- strontium tin lead oxide (Sr8SnPbO12) (space group R-3, #148), uniaxially strained by +1% along [11-20]: DFT-PBEsol median energy of optical transitions 7.880 eV, ΔE vs. the undeformed cell 0.432 meV/atom, uniaxial stress (tension positive) 0.988 GPa
- Eu2O2Te (space group P-3m1, #164): DFT-PBEsol ρ 7.651 g/cm^3, ⟨dNN⟩ 2.497 Å, lattice parameter along the a axis 3.870 Å, c lattice constant 7.757 Å, average of the 6 shortest interatomic distances from the Te site 3.322 Å
- orthorhombic HgO, uniaxially strained by -0.8% along [010]: optB88-vdW effective mass of electrons 1.22 m0
- La2LiO3H (space group Immm, #71), under +3% shear between [100] and [010]: DFT-PBEsol reciprocal of the direction-averaged inverse hole effective mass 0.902 m0, ΔE vs. the undeformed cell 2.208 meV/atom, tangential stress 1.957 GPa
- CaC2 (space group I4/mmm), +1.5% biaxial strain in the (001) plane: SevenNet-0+D3(BJ) (machine-learned potential) cell volume per atom 16.1 Å3/atom; vs expt.: unstrained CaC2 (P-1): volume = 16.32 Å³/atom (diffraction)
- PbHf2ZrO7 (space group P21/m): hybrid DFT (HSE06) lattice parameter along the a axis 7.019 Å, b-axis length 3.975 Å, c lattice constant 11.54 Å, ρ 7.997 g/cm^3, ⟨dNN⟩ 2.034 Å, interaxial angle β in the conventional cell 98.10 deg
- cesium nickel oxide (Cs4NiO4) (space group C2/m, #12): PET-OMat-S (machine-learned potential) (remark: doubtful: it relaxed to a cell whose proportions differ from the given one's by over 8%; without LO-TO splitting) highest phonon wavenumber at q = 0 (without LO–TO splitting) 546 cm^-1
- sodium chromium fluoride (Na3CrF6) (space group P-31c, #163): DFT (r2SCAN) formation energy per atom -3.09 eV per atom
- titanium boride (TiB2) (space group R-3m, #166): rMS-RPBEl density of electronic states g(E) within roughly 0.2 eV on either side of the Fermi level 0.349 states/eV per atom
- Ti7Cr (space group I4/mmm): HSE12s computed band gap 0.00 eV
- lead tin sulfide (PbSnS2) (space group Amm2, #38): hybrid DFT (HSE06) (remark: doubtful) reciprocal of the direction-averaged inverse hole effective mass 0.212 m0
- C38-type AlMnGe: hybrid DFT (HSE06) density of electronic states g(E) within roughly 0.2 eV on either side of the Fermi level 0.261 states/eV per atom, spin polarisation in the vicinity of the Fermi level -12.17 %, max. atomic spin moment ms 3.848 μ_B; vs expt.: ordered moment = 1.4 μB (powder, for Mn, neutron diffraction)
- WPbS2Se2 (space group P-3m1, #164): vdW-DF3-opt1 formation energy per atom -0.14 eV per atom
- Zr5NbSi4 (space group P4/m): PET-OMAD-S (machine-learned potential) cell volume per atom 17.8 Å3/atom
- Al2Ga2B3P7 (space group R3m, #160): MACE-MPA-0 (machine-learned potential) lowest zone-center optical phonon frequency (negative if imaginary) 49.58 cm^-1
- RhPtCuAl6 (space group P4mm): rSCAN (remark: doubtful: it includes the strain energy of another functional's geometry) formation energy per atom -0.48 eV per atom